First-principles data

In2CTe (R3m), +2% biaxial strain in the (0001) plane, other dimensions held; MACE-MPA-0 (machine-learned potential) (remark: without LO-TO splitting); highest zone-center phonon frequency: 444 cm-1
SiC (R-3m, No. 166), -0.8% uniaxial strain along [11-20]; AM05; energy relative to the unstrained cell: 0.973 meV/atom; uniaxial stress, positive in tension: -3.554 GPa
VNbO₄ (Cmmm, No. 65), spins alternating (110) planes; r²SCAN; density of states within about 0.4 eV of the Fermi level: 0.341 states/eV per atom; largest spin moment on one atom: 1.324 μB
Cu2SiO4 (I-42m); PBEsol+U (remark: not the ground state); volume: 11 Å³/atom
CdHf₅ (P-62m, No. 189); SevenNet-0 (machine-learned potential); lowest optical phonon at the zone centre (negative if imaginary): 41.34 cm⁻¹
In (Fm-3m); LDA; volume: 24 Å³/atom; vs experimental value: In (I4/mmm): volume = 26.02 Å³/atom (diffraction)
Hf₂CS MAX phase (P6₃/mmc, No. 194); GGA-PBE (remark: doubtful: it includes the strain energy of another functional's geometry); formation energy: -1.4 eV/atom
CdI₂, 2D form, +2% biaxial strain in its plane; MACE-MPA-0 (machine-learned potential); lowest optical phonon at the zone centre (negative if imaginary): 42.76 cm⁻¹